Computed values

r2SCAN+SOC predicts that CuZn2Ge in Pmm2 has a calculated band-gap energy of 0.00 eV. hybrid DFT (HSE06) gives Ba<sub>2</sub>PbSiSe<sub>6</sub> in C2 a calculated band-gap energy of 1.15 eV. HISS gives Ba<sub>2</sub>Hg<sub>3</sub>Ga in Pmm2 (with the lattice vectors of Ba<sub>2</sub>Ag<sub>3</sub>Ga) a calculated band-gap energy of 0.00 eV. DFT (r2SCAN) gives TiSnS3Se in Cm a calculated band-gap energy of 0.00 eV. OFR2 gives SrCu2O2 in I41/amd (+1.5% biaxial strain in the (001) plane) a calculated band-gap energy of 1.93 eV. In experiments on unstrained SrCu2O2 (tetragonal, I41/amd), the optical gap is 3.3 eV (direct, approximate). hybrid DFT (HSE06) predicts that C49 TiSi2 in Cmcm (+2% biaxial strain in the (100) plane, other dimensions held) has a calculated band-gap energy of 0.00 eV. In experiments on unstrained TiSi2 (C49, Cmcm), the band gap is 0 eV (metallic, no gap). SG4 gives InAlPSb in R3m a calculated band-gap energy of 0.00 eV. hybrid DFT (HSE06) predicts that BaZnOTe in P3m1 has a calculated band-gap energy of 2.84 eV. DFT-PBEsol gives Au3AsSe4 in P-43m a calculated band-gap energy of 0.00 eV. hybrid DFT (HSE06) gives Y2InP in C2/m a calculated band-gap energy of 0.00 eV. AM05 predicts that TaIrSi in F-43m has a calculated band-gap energy of 0.75 eV. hybrid DFT (HSE06) predicts that ScNbO<sub>4</sub> in Cmc2<sub>1</sub> has a calculated band-gap energy of 4.57 eV. Experiment gives ScNbO4 (monoclinic wolframite-type, P2/c) a band gap of 4.8 eV (powder, UV-vis diffuse reflectance). HSE03 predicts that CaGa<sub>2</sub>SiN<sub>4</sub> in I-42m (external pressure of 3 GPa) has a calculated band-gap energy of 3.00 eV. SCAN predicts that TaO<sub>2</sub> in P-3m1 has a calculated band-gap energy of 0.00 eV. As measured, TaO2 (P42/mnm) has a band gap of 0.3 eV (film, spectroscopic ellipsometry). hybrid DFT (HSE06) gives Cs<sub>4</sub>AuHCl<sub>2</sub> in P2/m (uniaxially strained by +1% along [010]) a calculated band-gap energy of 3.27 eV. r2SCAN+D3(BJ)-ATM predicts that V<sub>2</sub>Cu<sub>2</sub>C in R-3m (with the lattice vectors of V<sub>2</sub>Pd<sub>2</sub>C) has a calculated band-gap energy of 0.00 eV. hybrid DFT (HSE06) gives Pb4SeTe3 in Cmmm a calculated band-gap energy of 0.74 eV. WC gives Ba<sub>2</sub>RuH<sub>6</sub> in Fm-3m a calculated band-gap energy of 1.78 eV. TASK gives baddeleyite-type TaNO a calculated band-gap energy of 2.79 eV. In the lab, it shows a band gap of 2.5 eV (approximate value). BLYP gives SrCaBr<sub>2</sub> in R-3m (ε = +3% along [1-100], all other strain components zero) a calculated band-gap energy of 0.00 eV. DFT (r2SCAN) predicts that InB<sub>4</sub>NP<sub>4</sub> in R3m has a calculated band-gap energy of 0.69 eV. B3PW91 predicts that HfZrS<sub>4</sub> in P-3m1 (+2.25% equibiaxial strain in (0001), other strain components zero) has a calculated band-gap energy of 2.21 eV. QSGW gives MgZnO2 in P-4m2 (at 4.5 GPa) a calculated band-gap energy of 5.70 eV. Experiment gives Mg0.5Zn0.5O (alloy) a band gap of 4.5 eV (film, metastable solid solution). hybrid DFT (HSE06) gives B2 NiMn (ε = +4.5% along [111], all other strain components zero) a calculated band-gap energy of 0.00 eV. In experiments on unstrained NiMn (L1_0, P4/mmm), the band gap is 0 eV (a metal, no gap). hybrid DFT (HSE06) predicts that KCoO<sub>2</sub> in P4/nmm (+1% (001) biaxial strain) (remark: not the ground state) has a calculated band-gap energy of 2.87 eV. hybrid DFT (HSE06) gives CsLiZnF<sub>6</sub> in P312 (with the lattice vectors of CsLiHgF<sub>6</sub>) a calculated band-gap energy of 0.00 eV. rev-vdW-DF2 predicts that LaOsSi<sub>3</sub> in I4mm (-1% (001) biaxial strain) has a calculated band-gap energy of 0.00 eV. SCAN+rVV10 gives MgScPt<sub>2</sub>Ga<sub>2</sub> in P-3m1 a calculated band-gap energy of 0.00 eV. DFT-PBEsol predicts that HfPt<sub>2</sub>Ga in P6<sub>3</sub>/mmc has a calculated band-gap energy of 0.00 eV. r2SCAN0 gives BiOF in R-3m (with the lattice vectors of ErOF) a calculated band-gap energy of 4.88 eV. When unstrained BiOF (P4/nmm) is measured, the band gap is 3.64 eV (optical gap). DFT-PBEsol predicts that palmierite-type Ba<sub>3</sub>V<sub>2</sub>O<sub>8</sub> (-0.5% (0001) biaxial strain) has a calculated band-gap energy of 3.78 eV. As measured, unstrained Ba3V2O8 (R-3m) has a band gap of 3.57 eV (powder, UV-vis diffuse reflectance). SOGGA11-X gives ZnPbSn<sub>2</sub>P<sub>3</sub>Sb in P1 (+1% (100) biaxial strain) a calculated band-gap energy of 1.82 eV.